First-principles data

1. Mn2V3O8 (#212): r²SCAN+U (remark: the magnetic order is undecided) largest atomic moment 4.00 μB, magnetisation 1.00 T, lead of parallel spins over the best other order 0.0 meV per magnetic atom
2. ScS (P63/mmc): r2SCAN volume 17.8 Å³ per atom [experiment: ScS (Fm-3m): volume 17.23 Å³/atom (diffraction)]
3. HfAsH (#187): QSGW computed band gap 0.42 eV
4. LaMn2Si2 (#139): r²SCAN, with independent particles film's extinction coefficient k at 193 nm 2.14, film's refractive index n at 193 nm 1.64, thickness for an optical density of 3 at 193 nm 50 nm
5. BaMo2(PO4)3 (#9): r²SCAN+U net moment 0.00 μB per atom
6. Sr6N3I2Br (#164): r2SCAN electronic permittivity by r2SCAN 4.85
7. Fe2Co3Ga (#164): PBEsol density 8.90 g/cm³, energy above competing phases 1 meV/atom, states at Fermi level 0.35 per eV per atom
8. CaFe2O4-type SrIn2O4: r²SCAN+rVV10 largest acousto-optic figure of merit for longitudinal sound 1.66 10⁻¹⁵ s³/kg, largest Brillouin figure n⁷p²/ρv 34.4 10⁻⁹ m² s/kg, change of the mean refractive index with pressure -2.42 10⁻³ per GPa, largest stress-optic coefficient 2.90 per TPa
9. ordered Bi2Te2.5S0.5 (#8): rev-vdW-DF2 volume 33.5 Å³ per atom
10. orthorhombic Ca3Mn2O7 (#36), temperature: 300, grain: 50, mass of: Ca, mass: 87.6: Boltzmann equation in the hybrid HSE06, with Ca's mass set to 87.6 (remark: without scattering by spins) mean lattice thermal conductivity at 300 K by the Boltzmann equation in HSE06, with one element's mass changed 3.99 W/(m K), lattice thermal conductivity in its best direction at 300 K by the Boltzmann equation in HSE06, with one element's mass changed 4.37 W/(m K), lattice thermal conductivity in its worst direction at 300 K by the Boltzmann equation in HSE06, with one element's mass changed 3.65 W/(m K), ratio of the best direction's lattice thermal conductivity to the worst's at 300 K by the Boltzmann equation in HSE06, with one element's mass changed 1.20, mean lattice thermal conductivity with one isotope of each element at 300 K by the Boltzmann equation in HSE06, with one element's mass changed 4.01 W/(m K), lattice thermal conductivity along a at 300 K by the Boltzmann equation in HSE06, with one element's mass changed 3.65 W/(m K)
11. NaScRh2 (Fm-3m), spin-orbit: if heavy: anisotropic Eliashberg theory in r²SCAN superconducting temperature by anisotropic Eliashberg theory in r2SCAN, with any correction for spin-orbit coupling 0.0 K
12. TiTa2C3 (Immm), (010) surface: r2SCAN work function 3.52 eV